compound	space group	system	theory	volume [Å^3/atom]	experiment
ordered Mg₀.₅Zn₀.₅SnO₃	R3, rhombohedral	-	rigid-ion Morse (force field)	11.3	-
WSi2	P6/mmm	-	DFT (PBEsol)	13.8	WSi2 (I4/mmm): volume = 13.48 Å³/atom (diffraction)
CsH2PO4	P21	-0.8% biaxial strain in the (001) plane	PET-OMat-S (machine-learned potential)	15.4	unstrained CsH2PO4 (P21): volume = 14.64 Å³/atom (diffraction)
AcCl₃	P6₃/m, hexagonal	-	DFT (PBEsol)	28.1	volume = 28.74 Å³/atom (diffraction)